WSe3 [Pm-3m]
functional: PBE+D3(BJ)
volume per atom: 29.6 Å³/atom

GaAl6Sb7 [R3m]
functional: MACE-MPA-0+D3(BJ) (machine-learned potential)
formation energy: -0.09 eV atom⁻¹

shandite-type Co3InSnS2, -1.5% biaxial strain in the (11-20) plane
functional: PBE
(11-20) out-of-plane strain: 0.933 %

GaGeSbSe4 [I-4m2], at 1.5 GPa
functional: CHGNet 0.3.0 (machine-learned potential)
volume per atom: 24.4 Å³/atom

Ti3V2C2N3 [R3m]
functional: PET-OMat-S (machine-learned potential)
Voigt–Reuss–Hill shear modulus: 154.4 GPa
Young's modulus (Voigt–Reuss–Hill average): 388.2 GPa
elastic stiffness c11: 470.4 GPa
elastic stiffness c12: 160.3 GPa
elastic stiffness c13: 171.2 GPa
elastic stiffness c33: 452.7 GPa

K2NiAs2 [Cmcm], +1.2% biaxial strain in the (100) plane
functional: LDA
volume per atom: 24.7 Å³/atom
observed: unstrained K2NiAs2 (Cmcm): volume = 26.32 Å³/atom (diffraction)

K2NaGaAs2 [Ibam]
functional: SCAN
calculated direct band gap: 1.332 eV

Li2SbNbO6 [R-3], -2% uniaxial strain along [11-20]
functional: PBEsol
average lateral strain: 0.465 %

B2 AlRu [Pm-3m]
functional: PET-MAD-S 1.6 (machine-learned potential)
volume per atom: 13.2 Å³/atom
observed: volume = 13.39 Å³/atom (diffraction)

beta-Si3N4 [P63/m]
functional: MACE-MPA-0 (machine-learned potential)
total energy with respect to the P31c structure: -6.05 meV/atom

InAl5PAs5 [Cm]
functional: MACE-MPA-0 (machine-learned potential)
Voigt–Reuss–Hill shear modulus: 33.16 GPa
Young's modulus (Voigt–Reuss–Hill average): 87.17 GPa
ν_H: 0.315
estimated Vickers hardness (empirical correlation): 5.007 GPa
polycrystalline longitudinal sound velocity: 5.665 km s⁻¹
S-wave velocity of the polycrystalline material: 2.946 km s⁻¹

Zn2NBr [Pnma], -1.2% biaxial strain in the (100) plane
functional: PBE
remark: doubtful
directionally averaged hole effective mass (harmonic mean): 1.111 m₀

NbTi3O8 [C222]
functional: PBEsol
remark: doubtful
density of states within about 0.4 eV of the Fermi energy: 0.351 states/eV per atom

Cu2MnZrF8 [I-4]
functional: PBE+U
maximum atom-resolved spin moment: 4.700 μ_B

VFeNiSi [I-4m2], at 8 GPa
functional: PET-OMat-S (machine-learned potential)
volume per atom: 11.0 Å³/atom

MnBi [P63/mmc], +2.4% biaxial strain in the (0001) plane
functional: PBEsol
remark: doubtful
strain energy: 9.100 meV/atom